[DFT-PBE] cubic Laves phase ZrMo2, titanium-on-zirconium substitution (TiZr), 1 out of 8: substitutional energy = 0.48 eV
[optB86b-vdW] monoclinic Na3AlP2 in C2/c, neutral aluminum vacancy defect (VAl), supercell of 24 atoms: calculated largest E_g near the Fermi energy = 1.065 eV, calculated HOMO-LUMO energy gap ΔE_HL = 0.000 eV
[DFT-PBE] monoclinic AuCu3Sn4 in P2/m, neutral tin-on-copper antisite defect (SnCu) (site 1 of 3), relative to the pure elements, supercell of 32 atoms: defect formation enthalpy ΔH_f = 0.80 eV
[vdW-DF2] L12 PdAu3, (1 1 1) face, 7.1 Å thick layer (remark: doubtful): mean density of states in a window of roughly ±0.2 eV centred on E_F = 0.268 states/eV per atom
[DFT-PBEsol] rhombohedral In2O3: calculated band gap = 1.10 eV; vs expt.: optical gap 3.08 eV (rhombohedral (corundum-type), from the matched diffraction card and hexagonal indexing, powder, UV-visible absorption)
[SevenNet-0 (machine-learned potential)] ZrCoBi in F-43m, (110) surface, 4.3 Å film: γ_surf = 1.07 J m-2
[DFT-r2SCAN] trigonal Ti3W3Al2C4 in P-3m1, neutral tungsten vacancy defect (VW) (3-fold site), relative to the pure elements, supercell of 48 atoms: defect formation enthalpy ΔH_f = 2.47 eV
[r2SCAN+rVV10] hexagonal Mn2P in P-62m: mean density of states in a window of roughly ±0.4 eV centred on E_F = 0.580 states/eV per atom, spin polarisation near the Fermi level = -61.61 %, maximum site-projected spin moment = 3.144 Bohr magnetons; vs expt.: ordered moment 0.02 μB (hexagonal, for Mn, 4.2 K, Mn I site)
[DFT (LDA)] tetragonal La2H5 in I41/amd, neutral lanthanum vacancy defect (VLa), La-rich limit, 28-atom supercell (remark: doubtful: it includes the strain energy of another functional's geometry): defect formation enthalpy ΔH_f = 3.56 eV
[PBE+D3(BJ)] Sb3Ga3Se6Te2S, nanosheet (remark: doubtful): ionisation energy = 4.59 eV
[DFT-PBEsol] orthorhombic PdSi, (0 1 0) face, 6.9 Å thick layer: mean density of states in a window of roughly ±0.2 eV centred on E_F = 0.356 states/eV per atom
[DFT-PBEsol] rhombohedral ordered In0.5Ga0.5Te in R-3m, neutral gallium vacancy defect (VGa), supercell of 28 atoms: mean density of states in a window of roughly ±0.4 eV centred on E_F = 0.375 states/eV per atom